With GW (G₀W₀@r²SCAN), we obtain for Sc₃LaAs₄Se₄ [Pm] ((010)-plane biaxial strain: +2.25%, cell clamped out of plane) a computed direct gap E_g,dir of 0.988 eV. Calculations on LuSiO [R3̄m] (+2.25% shear deformation between [112̄0] and [11̄00]) with r2SCAN meta-GGA yield a computed direct gap E_g,dir of 1.271 eV. Calculations on KLi2LaI6 [R3] with DFT (PBEsol) yield a computed direct gap E_g,dir of 3.138 eV. Calculations on 36H-silicon carbide (-2.25% (0001) biaxial strain) with DD-PBE0 (remark: doubtful: the cell may not be fully relaxed) yield a computed direct gap E_g,dir of 3.861 eV. When unstrained SiC (cubic, F-43m) is measured, the smallest direct gap is 6.0 eV (300 K). Calculations on ZrCu₂Cs₂Te₄ [C222] (-2.25% (001) biaxial strain) with r2SCAN meta-GGA yield a computed direct gap E_g,dir of 1.839 eV. With LAK, we obtain for palmierite-type strontium orthovanadate (-1% (101̄0) biaxial strain) a computed direct gap E_g,dir of 4.510 eV. In experiments on unstrained Sr3V2O8 (R-3m), the band gap is 3.75 eV (powder, UV-vis diffuse reflectance). With SOGGA, we obtain for NaAs₄N₃O₆ [P6/mmm] a computed direct gap E_g,dir of 3.243 eV. Calculations on ordered Si₀.₅Ge₀.₄Sn₀.₁ [Imm2] (at 6 GPa) with evGW0@r²SCAN yield a computed direct gap E_g,dir of 0.479 eV.